Calculated properties

Y₂CN₃Br (Cmmm, no. 65), oxygen-on-nitrogen substitution (O_N) (next to 4 Y), 1 out of 12
functional: MACE-MPA-0 (machine-learned potential)
substitution energy: -3.77 eV

NbFeZn₂ (P4/mmm, no. 123), (110) surface plane, t_film = 7.7 Å
functional: PBEsol
surface energy: 1.95 J/m^2

corundum-type indium oxide, (0001) surface plane, t_film = 19.3 Å
functional: PBEsol
electron affinity: 5.24 eV
measured: In2O3 (Ia-3): electron affinity = 4.5 eV

bcc iron
functional: WC
volume: 10.9 A^3/atom
measured: volume = 11.70 Å³/atom (8 K, diffraction)

AuInSn₂ (P4mm, no. 99), silver-on-gold substitution (Ag_Au), 25% Ag doping
functional: PBEsol
lattice parameter a: 3.343 angstrom
c: 8.322 angstrom
average bond length at the dopant site (8 nearest neighbors): 2.989 angstrom
relative change in volume per atom: -0.143 %

CoPdSi2 (P21)
functional: PET-MAD-S 1.6 (machine-learned potential)
volume: 12.3 A^3/atom

brookite (titanium dioxide), (010) surface plane, t_film = 4.6 Å
functional: r2SCAN
remark: doubtful: it includes the strain energy of another functional's geometry
surface energy: 0.98 J/m^2
measured: TiO2 (brookite, Pbca): mean surface energy = 1 J/m² (calorimetry)

yttrium chloride (C2/m, no. 12), ultrathin sheet, 2-layer-thick film
functional: rVV10
electron affinity: 3.59 eV

BaGaGeH (Cm), La substituting for Ba, under +4.5% of biaxial strain in the (11-20) plane, 25% La
functional: PBEsol
theoretical gap between the highest occupied and lowest unoccupied levels: 0.000 eV

ordered GaP₀.₅Sb₀.₅ (P3m1, no. 156), (112̄0) surface plane, t_film = 6.1 Å
functional: PBE
theoretical electronic band gap: 0.35 eV

Ge4H, sheet, with Br for the outermost H
functional: PBEsol
WF: 5.08 eV

NaAgO (I4/mmm, no. 139), (110) surface plane, t_film = 13.2 Å
functional: PBEsol
ionization potential (IP): 3.99 eV

TiW (Pm-3m), neutral W-on-Ti antisite, 32-atom cell, Ti-rich
functional: PBEsol
energy of formation: -0.74 eV

rutile vanadium dioxide, ruthenium-on-vanadium substitution (Ru_V), 1 out of 8
functional: PBEsol
lattice parameter a: 4.575 angstrom
c: 2.781 angstrom
average bond length at the dopant site (6 nearest neighbors): 1.984 angstrom
relative change in volume per atom: 0.659 %

Nb₃MoCo₂ (Fmm2, no. 42)
functional: PBEsol
theoretical electronic band gap: 0.00 eV

ordered Ga₀.₅Al₀.₅N (R3m, no. 160), (112̄0) surface plane, t_film = 9.4 Å
functional: PBEsol
electron affinity: 3.70 eV